| compound | case | functional | result | measured |
|---|---|---|---|---|
| hcp Ag | -0.75% biaxial strain in the (11-20) plane | DFT (PBEsol) | density of states within about 0.2 eV of the Fermi energy 0.288 states/eV per atom; average Fermi velocity 12.84 10⁵ m/s; energy relative to the unstrained structure 1.041 meV/atom; average in-plane stress (σ$_{xx}$ + σ$_{yy}$)/2 (tensile > 0) -1.256 GPa | - |
| Heusler Ni$_2$MgIn | - | MACE-MPA-0 (machine-learned potential) | incompressibility 106 GPa | - |
| Ir | - | DFT (PBEsol) | C44 282.0 GPa; Poisson's ratio (Hill) 0.243; longitudinal sound velocity v$_l$ (polycrystalline) 5.614 km/s; transverse elastic wave velocity in the polycrystal 3.270 km/s; Debye temperature from elastic constants 447.2 K | C44 = 256 GPa (single crystal, 300 K), Poisson's ratio = 0.262 (fcc, 298 K, annealed), longitudinal speed of sound = 5.38 km/s (298 K), transverse speed of sound = 3050 m/s, or 3.05 km/s (fcc), Debye temperature = 420 K (calorimetric, fit of specific heat) |
| tetragonal scheelite NaO$_4$I | +3% biaxial strain in the (001) plane | HSE06@PBE | calculated band gap 3.93 eV | - |